DFT results

aluminum indium gallium telluride (AlIn3Ga2Te6) (Cm) by PET-OMat-S (machine-learned potential) → mean atomic volume 28.7 Å^3/atom
Zn5S3Se2 (Imm2) by Stillinger-Weber (force field) → mean atomic volume 21.2 Å^3/atom
antiperovskite SnSr3O (Pm-3m) by MACE-MPA-0 (machine-learned potential) → mean atomic volume 27.5 Å^3/atom
AlNiNO (P4/nmm) by r²SCAN → mean atomic volume 10.4 Å^3/atom
BaYCo4P4 (P4/mmm) by r²SCAN → mean atomic volume 15.5 Å^3/atom
intermetallic MoRuAl4 (Cmmm) by PBEsol → mean atomic volume 14.4 Å^3/atom
lithium thallium zinc selenide (LiTlZnSe2) (C2/m) by PBEsol → mean atomic volume 23.1 Å^3/atom
YLuNi8Cd2 (P-4m2) by PBEsol (remark: doubtful: the cell may not be fully relaxed) → mean atomic volume 13.7 Å^3/atom
Ta2WMn (Fm-3m) by r²SCAN → mean atomic volume 15.6 Å^3/atom
intermetallic Ta3W5 (P4/mmm) by r²SCAN → mean atomic volume 16.6 Å^3/atom
hafnium selenide (Hf3Se4) (C2/m) by r²SCAN → mean atomic volume 21.9 Å^3/atom
nickel aluminum germanide (Ni2AlGe3) (C2221) by HSE06 → mean atomic volume 14.2 Å^3/atom
CaCu2AsP (P3m1) by r²SCAN → mean atomic volume 18.2 Å^3/atom
intermetallic Nb4Ru5Co (C2/m) by PET-OMat-S (machine-learned potential) → mean atomic volume 15.4 Å^3/atom
Ba2Bi2NiTe2O12 (R-3) by HSE06 → mean atomic volume 13.6 Å^3/atom
hafnium tungsten titanium carbide (Hf2WTiC4) (R3m) by PBEsol → mean atomic volume 11.1 Å^3/atom
yttrium copper silver selenide (Y2CuAgSe4) (Pm) by vdW-DF3-opt2 → mean atomic volume 24.1 Å^3/atom
Cu2CdSnTe4 (Fmm2) by SG4 → mean atomic volume 29.4 Å^3/atom
ZrS2Br2 (C2/m) by HSE06+D3 → mean atomic volume 27.2 Å^3/atom
Ba5SrSO5 (Cm) by r2SCAN+D3(BJ)-ATM → mean atomic volume 22.3 Å^3/atom
orthorhombic perovskite magnesium metatitanate (Pnma) by MACE-MPA-0 (machine-learned potential) → mean atomic volume 10.1 Å^3/atom; vs experiment: MgTiO3 (R-3): volume = 10.25 Å³/atom (diffraction)
silver thiogallate (P3m1) by HSE06 → mean atomic volume 18.9 Å^3/atom; vs experiment: AgGaS2 (I-42d): volume = 21.15 Å³/atom (diffraction)
Ti2SeS5 (Pm) by HSE06+D3 → mean atomic volume 19.1 Å^3/atom
intermetallic Ti2AgAl3 (P3m1) by PBEsol → mean atomic volume 16.4 Å^3/atom
SnIn2TeO8 (Cmmm) by HSE06 → mean atomic volume 12.3 Å^3/atom
GaIn2As2Sb (I-4m2) by r²SCAN → mean atomic volume 28.6 Å^3/atom
copper platinum cobalt oxide (Cu3PtCo4O8) (R-3m) by r²SCAN → mean atomic volume 9.9 Å^3/atom
KCsTeSe (P3m1) by PBEsol → mean atomic volume 42.0 Å^3/atom
Mg6Ba2SiGe2 (Amm2) by PBEsol → mean atomic volume 25.5 Å^3/atom
ZnCdSeTe (Cc) by Stillinger-Weber (force field) → mean atomic volume 28.0 Å^3/atom
Sn2Ba2S3O3 (Fmmm) by PBEsol → mean atomic volume 19.4 Å^3/atom
Al8N4As3P (Cm) by r²SCAN → mean atomic volume 15.2 Å^3/atom